DFT results

| crystal | space group | case | experiment | functional | remark | result |
|---|---|---|---|---|---|---|
| TaNb₂AsO₁₀ | Pm | - | - | PET-OMat-S (machine-learned potential) | - | lowest optical phonon at the zone centre (negative if imaginary) 34.91 cm⁻¹ |
| Cu2O | Pn-3m | +2% uniaxial strain along [111] | unstrained Cu2O (cuprite, Pn-3m): highest zone-centre phonon 605 cm⁻¹ (single crystal, infrared reflectance with Kramers-Kronig transformation) | GGA-PBEsol | without LO-TO splitting | highest zone-center phonon frequency 659 cm⁻¹ |
| K₂LuAuI₆ | Fm3̄m | - | - | PET-OMat-S (machine-learned potential) | without LO-TO splitting | highest zone-center phonon frequency 132 cm⁻¹ |
| Ag₂Li₂Cl₃Br | Pmm2 | - | - | MACE-MPA-0 (machine-learned potential) | - | lowest optical phonon at the zone centre (negative if imaginary) -140.4 cm⁻¹ |